Computed values

r2SCANh predicts that EuIn₂As₂ (P6₃/mmc) has a volume per atom of 27.8 Å³ per atom. As measured, EuIn2As2 (P63/mmc) has a volume of 27.42 Å³/atom (90 K, diffraction).

optB86b-vdW gives plattnerite (PbO₂) a volume per atom of 14.5 Å³ per atom. When it is measured, the volume is 13.87 Å³/atom (diffraction).

r2SCAN+rVV10 gives pyrite-type SiAs₂ (Pa-3) a volume per atom of 18.3 Å³ per atom. Experiment gives it a volume of 18.21 Å³/atom (diffraction).

r2SCANh predicts that LaPdBi (F-43m) has a volume per atom of 27.5 Å³ per atom.

PET-OMat (a learned potential that was trained on PBE), at its own relaxed structure and not DFT's gives orthorhombic Ag2SO4 (Fddd) a volume per atom of 14.6 Å³ per atom. As measured, Ag2SO4 (Fddd) has a volume of 13.40 Å³/atom (diffraction).

GGA-PBEsol gives pyrite-type MnTe₂ (Pa-3) a volume per atom of 21.5 Å³ per atom. Experiment gives it a volume of 27.89 Å³/atom (diffraction).

r2SCAN+D3 gives MnGa₄ (Im-3m) a volume per atom of 17.0 Å³ per atom.

B3LYP predicts that monoclinic La₂Ti₂O₇ has a volume per atom of 13.2 Å³ per atom. Measurements on La2Ti2O7 (P21) find a volume of 12.65 Å³/atom (diffraction).

vdW-DF3-opt2 predicts that Tm₂CdS₄ (Fd-3m) has a volume per atom of 24.3 Å³ per atom.

BLYP predicts that Tl₃VS₄ (I-43m) has a volume per atom of 31.3 Å³ per atom. As measured, it has a volume of 26.41 Å³/atom (diffraction).

RPBE gives Ce15B8N25 (R-3c) a volume per atom of 12.9 Å³ per atom. Experiment gives it a volume of 13.38 Å³/atom (diffraction).

BLYP predicts that ZnGa₂O₄ spinel has a volume per atom of 11.1 Å³ per atom.

r2SCAN0 gives NiAs-type AuSn a volume per atom of 22.7 Å³ per atom. Experiment gives it a volume of 22.35 Å³/atom (diffraction).

optB86b-vdW predicts that A15 Nb₃Sn (Pm-3n) has a volume per atom of 18.4 Å³ per atom. Experimentally, it has a volume of 18.42 Å³/atom (diffraction).

r2SCAN+rVV10 gives monoclinic CrS a volume per atom of 16.3 Å³ per atom. Measurements on CrS (P63/mmc) find a volume of 14.81 Å³/atom (diffraction).

MS2 predicts that polydymite (Ni₃S₄) has a volume per atom of 15.2 Å³ per atom. When it is measured, the volume is 15.10 Å³/atom (diffraction).